formula	symmetry	experimental value	method	result
Ba2GdMoO6	I4/m	-	r²SCAN	theoretical density 6.86 g/cm^3; formation energy ΔEcp relative to the most competing phases -26 meV atom⁻¹; cohesive energy Ec 6.10 eV per atom; density of states at the Fermi level 0.33 per eV per atom
NaOsO3	R-3c	NaOsO3 (Pnma): band gap 0.1 eV (extrapolated to 0 K, by optical conductivity)	r²SCAN	calculated minimum direct band gap 0.93 eV
LiBO2	P41212	LiBO2 (P21/c): optical gap 7.56 eV (vacuum-UV transmission cutoff)	HSE	calculated Eg 9.64 eV
vanadium oxide (VO)	Fm-3m	VO (face-centred cubic, Fm-3m): formation enthalpy -431.8 kJ/mol (298 K)	PBE+U	formation enthalpy -2.07 eV per atom